Crystal, Symmetry, System, Method, Remark, Result, experiment
BPN2F2, P21, -, optB86b-vdW, -, ρ 2.73 g cm⁻³; energy above the convex hull of competing phases 40 meV atom⁻¹, -
K2NaLiO2, Ibam, -, HSE06, -, calculated Eg 4.27 eV, -
δ-AlLiO2, -, -, HSE06, -, average volume per atom 7.7 A^3/atom, "AlLiO2 (P41212): volume = 10.43 Å³/atom (345 K, diffraction)"
InCo13La6, I4/mcm, -, r2SCAN, -, average volume per atom 19.1 A^3/atom, -
ScHfRh2, Fm-3m, -, r2SCAN, -, net spin moment 0.00 Bohr magnetons per atom, -
Cd3Pd2PrCa4, P4/mmm, -, r2SCAN, 4f moments left out; the magnetic order is undecided, maximum local moment m_max 0.18 μ_B; saturation magnetic polarisation Js 0.01 T; absolute DOS spin polarization at EF 0.0 %; energy advantage of parallel spin alignment over the best alternative arrangement -2 meV per magnetic atom, -
CoGe, Pnma, nonmagnetic calculation, r2SCAN, -, ρ 8.52 g cm⁻³; atomization energy per atom 4.35 eV per atom; D(EF) 0.73 per eV per atom, "CoGe (Ni3Sn4 type, C2/m): density = 8.24 g/cm³ (pycnometric)"
PdNiCs2Cl6, Fm-3m, -, r²SCAN+U, -, average volume per atom 25.1 A^3/atom, -
PbK2Cl6, P21/c, -, r2SCAN, -, average volume per atom 29.8 A^3/atom, -
FeK2O4, Pnma, -, r²SCAN+U, -, maximum local moment m_max 1.42 μ_B; saturation magnetic polarisation Js 0.00 T; energy advantage of parallel spin alignment over the best alternative arrangement -1 meV per magnetic atom, -
TiZr2Te3, P63/mmc, -, r2SCAN, -, maximum local moment m_max 1.33 μ_B; saturation magnetic polarisation Js 0.00 T; absolute DOS spin polarization at EF 0.0 %; energy advantage of parallel spin alignment over the best alternative arrangement -144.6 meV per magnetic atom, -
Na5Co2H13, Amm2, -, PBE, -, average volume per atom 9.9 A^3/atom, -
Na2AuBi, Cmme, -, r2SCAN, -, ΔHf -0.42 eV per atom, -
ZnCd2CaPo4, I-42m, -, r²SCAN+rVV10, -, net spin moment 0.00 Bohr magnetons per atom, -
TaLaRa2O6, Fm-3m, -, HSE06, -, average volume per atom 16.7 A^3/atom, -
WC, Fm-3m, -, r²SCAN+rVV10, -, ΔHf 0.29 eV per atom, WC (P-6m2): formation enthalpy = -38 kJ/mol (298 K)
GaPO4, Pc, -, PBE, -, net spin moment 0.00 Bohr magnetons per atom, -
Ga3Cr5, I4/mcm, -, PBEsol, -, net spin moment 0.00 Bohr magnetons per atom, -
CrSbTe, Pmn21, -, r²SCAN+rVV10, -, maximum local moment m_max 3.08 μ_B; saturation magnetic polarisation Js 0.47 T; absolute DOS spin polarization at EF 51 %; energy advantage of parallel spin alignment over the best alternative arrangement 7.4 meV per magnetic atom, -
InCu4Mg, F-43m, -, PBE, -, average volume per atom 14.8 A^3/atom, -
TaOsNa2O6, C2/m, -, r2SCAN, -, maximum local moment m_max 1.21 μ_B; saturation magnetic polarisation Js 0.00 T; absolute DOS spin polarization at EF 0.0 %; energy advantage of parallel spin alignment over the best alternative arrangement -176 meV per magnetic atom, -
FeCrO2(OH)2, P21, -, r²SCAN+U, -, ρ 4.46 g cm⁻³; energy above the convex hull of competing phases 3 meV atom⁻¹, -
Hf2BiCsO6, Pmn21, -, r2SCAN, -, ρ 8.95 g cm⁻³; atomization energy per atom 6.09 eV per atom, -
LiBiBeO3, P-1, -, r2SCAN, -, average volume per atom 13.9 A^3/atom, -
CdCl2-type NiBr2, R-3m, -, r2SCAN, -, calculated Eg^dir 2.01 eV, "band gap = 3.5 eV (single crystal, 100 K, photoconductivity)"
NbMnPb2O6, P1, -, r²SCAN+U+rVV10, -, ρ 8.59 g cm⁻³; energy above the convex hull of competing phases 20 meV atom⁻¹, -
YbCsBr3, P4/mbm, -, PBE, -, ρ 4.72 g cm⁻³; energy above the convex hull of competing phases -11 meV atom⁻¹; atomization energy per atom 3.22 eV per atom, -
Ta2NiO6, P21/c, -, a test of r²SCAN+U's magnetic order (no splitting calculated), -, average altermagnetic spin splitting (HSE06) 0.000 eV, -
ThCaF6, P-6m2, -, HSE06, -, calculated Eg^dir 7.66 eV, -
Ni2B, I41/amd, -, r2SCAN, -, ρ 7.44 g cm⁻³; energy above the convex hull of competing phases 315 meV atom⁻¹; atomization energy per atom 5.14 eV per atom; D(EF) 0.53 per eV per atom, "Ni2B (CuAl2 type, I4/mcm): density = 7.9 g/cm³"
Mg2DyLa, P4/mmm, -, r2SCAN, 4f moments left out, net spin moment 0.00 Bohr magnetons per atom, -
SrLi2SiS4, I-42m, -, PBE, -, calculated Eg^dir 2.74 eV, band gap = 3.94 eV (tetragonal)